DFT results

[GW (G₀W₀@PBEsol)] Ge1 O4 Ti1 (space group Cmmm, orthorhombic), using the HfGeO4 cell parameters: computed bandgap energy = 2.30 eV
[GW (G₀W₀@PBE)] wurtzite MgS (space group P63mc), +1.6% biaxial strain in the (0001) plane: computed bandgap energy = 4.88 eV
[PBEsol] As1 Mn1 Na1 (space group P4/nmm, tetragonal): computed bandgap energy = 0.24 eV
[SCAN] CaCu2O2 (space group I41/amd), on the lattice of SrCu2O2: computed bandgap energy = 1.73 eV
[PBE] As4 Os1 Ru1 (space group P2/m, monoclinic), uniaxially strained by +0.75% along [001]: computed bandgap energy = 0.45 eV
[PBE0] Cu2 S3 Se1 Sn1 Zn1 (space group P1, triclinic), uniaxially strained by +1.2% along [010]: computed bandgap energy = 1.86 eV
[rev-vdW-DF2] Br3 Cr1 In1 (space group P21/c, monoclinic), biaxially strained by -1% in the (001) plane: computed bandgap energy = 0.27 eV
[HSE06] Al1 In1 N2 (space group P3m1, trigonal), uniaxially strained by +1.5% along [0001]: computed bandgap energy = 1.61 eV; vs measured: Al0.5In0.5N (alloy, wurtzite, P63mc): optical gap = 2.56 eV (film, sputtered on sapphire, degenerate n-type 10^20-10^21 cm-3, Burstein-Moss shifted)
[PBE0@PBE] Ga1 S1, two-dimensional structure, εyy = +6%, other strain components zero, y in-plane and ⊥ shortest lattice vector: computed bandgap energy = 3.14 eV
[PBE] NbMnN (space group I-4m2), on the lattice of VMnN: computed bandgap energy = 0.00 eV
[RPBE] Au1 Li2 Mg3 (space group P-3m1, trigonal), biaxially strained by +0.75% in the (10-10) plane: computed bandgap energy = 0.00 eV
[GFN1-xTB (tight binding)] Mo1 Nb1 S8 W2 (space group P3m1, trigonal), (0001) in-plane biaxial strain of -3%, no out-of-plane cell relaxation: computed bandgap energy = 0.00 eV
[HSE06@PBE] O4 Sn3 Zn1 (space group Pmm2, orthorhombic): computed bandgap energy = 0.99 eV
[HSE06] Al1 La2 O6 Ru1 (space group P4/mmm, tetragonal): computed bandgap energy = 0.00 eV
[HSE06] Pb5 Se1 Te4 (space group R-3m, rhombohedral), uniaxially strained by -4.5% along [11-20]: computed bandgap energy = 0.48 eV
[LDA] Al1 As6 Ga6 In1 P2 (space group Cm, monoclinic), +2.25% shear deformation between [100] and [010]: computed bandgap energy = 0.51 eV
[r2SCAN] Fe1 Ni1 Si2 (space group P21, monoclinic), under uniaxial strain of +3% in the [100] direction, other dimensions fixed: computed bandgap energy = 0.00 eV
[HSE06@PBE] Ga3AlO6 (space group Cm), -1% biaxial strain in the (010) plane: computed bandgap energy = 4.61 eV; vs measured: Al0.5Ga1.5O3 (alloy, monoclinic beta, C2/m): band gap = 5.15 eV (film, XPS energy loss onset)
[rev-vdW-DF2] B1 Ga1 P2 (space group P-6m2, hexagonal) (remark: doubtful: the gap is so narrow that the bands may be crossed or inverted): computed bandgap energy = 0.10 eV
[GW (G₀W₀@PBE)] O4 Si1 Ti1 (space group Cmmm, orthorhombic): computed bandgap energy = 2.87 eV
[GW (G₀W₀@PBE)] Nb1 O4 Y1 (space group P21, monoclinic), biaxially strained by -1.6% in the (100) plane: computed bandgap energy = 3.83 eV; vs measured: unstrained Nb1 O4 Y1 (monoclinic fergusonite, C2/c): band gap = 4.55 eV (powder, UV-vis diffuse reflectance)
[GW (G₀W₀@PBE)] zinc-blende ZnSe (space group F-43m), -0.75% biaxial strain in the (110) plane: computed bandgap energy = 2.38 eV; vs measured: unstrained ZnSe (F-43m): band gap = 2.7 eV (bulk)
[MS2] Nb1 O6 Sn2 Ti1 (space group I4mm, tetragonal): computed bandgap energy = 0.00 eV
[rev-vdW-DF2] YGe2SbTe5 (space group P3m1), at 1 GPa: computed bandgap energy = 0.47 eV